Compound  Symmetry  Case  lab value  Functional  Remark  Result
zinc diarsenide (ZnAs2)  #141  -  ZnAs2 (P21/c): formation enthalpy = -7.6 kcal/mol, or -0.11 eV/atom (298 K)  r2SCAN+rVV10  -  formation energy from the elements -0.12 eV per atom
MgZnSe2  Pmn21  -  -  r2SCAN+rVV10  -  formation energy from the elements -1.13 eV per atom
TiMnFe4  #216  -  -  DFT (r2SCAN)  -  density ρ 7.01 g/cc; formation energy with respect to competing phases -8 meV/atom; E_coh 4.55 eV per atom; electronic density of states at the Fermi level N(E_F) 0.43 per eV per atom
TiV2Si  #131  -  -  DFT (PBEsol)  -  density ρ 5.54 g/cc; formation energy with respect to competing phases 85 meV/atom; electronic density of states at the Fermi level N(E_F) 1.52 per eV per atom
SrMnO2  #59  -  -  DFT (r2SCAN)  -  net spin moment 0.00 μB/atom
Ca2La3Ge5  #194  -  -  DFT (r2SCAN)  -  net spin moment 0.00 μB/atom
CrB-type YCo  #63  -  -  DFT (r2SCAN)  not an altermagnet  degree of spin polarisation of a current flowing in the best direction 0.00 %; largest altermagnetic band splitting 0.00 eV; average altermagnetic spin splitting 0.000 eV
Cu2Zr2O5  P-1  -  -  DFT (r2SCAN)  -  formation energy from the elements -2.50 eV per atom
LaBi3O6  P6/mmm  -  -  r2SCAN+rVV10  -  atomic volume 16.9 Å³ per atom
Ir2Au3  #129  -  -  DFT (PBEsol)  -  atomic volume 15.8 Å³ per atom
GaMo3O6  #2  spin-unpolarized  -  DFT (r2SCAN)  -  density ρ 6.37 g/cc; E_coh 5.55 eV per atom; electronic density of states at the Fermi level N(E_F) 0.205 per eV per atom
Fe32AsSe8S23  Cmm2  -  -  DFT (r2SCAN)  -  formation energy from the elements -0.49 eV per atom
KVO3  Pbcm  -  band gap = 3.1 eV (powder, 295 K, diffuse reflectance)  G0W0 with the Bethe-Salpeter equation (from r2SCAN)  -  calculated optical gap E_opt from G_0W_0 plus the Bethe-Salpeter equation 3.46 eV; energy of the lowest-lying direct excitonic state at the G₀W₀+BSE level 3.46 eV; calculated exciton binding energy included in the optical gap 2.09 eV
Ti2VMoTe5  #2  -  -  r2SCAN+rVV10  -  formation energy from the elements -0.56 eV per atom
ScTi4Mn2  #139  -  -  DFT (PBEsol)  -  shear modulus 49 GPa; E 130 GPa
Al4SiC2  #227  -  -  DFT (r2SCAN)  -  calculated band gap E_g 1.01 eV